DFT results

crystal & space group & system & functional & remark & highest phonon wavenumber at q = 0 (without LO–TO splitting) [cm^-1] & observed \\
\hline
wurtzite zinc sulfide & - & (0001) plane strained biaxially by -2.4% & DFT-PBE & without LO-TO splitting & 330 & unstrained ZnS (F-43m): highest zone-centre phonon 276.9 cm⁻¹ (inelastic neutron scattering at room temperature) \\
HfSSe & C2/m & P = 4.5 GPa & PET-MAD-S 1.6+D3(BJ) (machine-learned potential) & without LO-TO splitting & 320 & - \\
La$_4$N$_2$Se$_3$ & Pnnm & at the lattice parameters of La$_4$N$_2$S$_3$ & MACE-MPA-0+D3(BJ) (machine-learned potential) & doubtful: it relaxed to a cell whose proportions differ from the given one's by over 8%; without LO-TO splitting & 470 & - \\
B1 lanthanum monotelluride & - & - & MACE-MPA-0 (machine-learned potential) & without LO-TO splitting & 133 & - \\
Mn$_2$NCl & P3m1 & - & PET-OMat-S (machine-learned potential) & without LO-TO splitting & 622 & - \\
aluminum nitride & - & - & DFT-PBEsol & without LO-TO splitting & 714 & AlN (F-43m): highest zone-centre phonon 646 cm⁻¹ (film, infrared spectroscopic ellipsometry) \\
CoSb$_6$Te$_2$ & P$\bar{6}$2m & - & DFT (LDA) & without LO-TO splitting & 161 & - \\
ordered MoSe$_{0.25}$S$_{1.75}$ & Cm & - & GFN1-xTB (tight binding) & doubtful: it relaxed to a cell whose proportions differ from the given one's by over 8%; without LO-TO splitting & 402 & - \\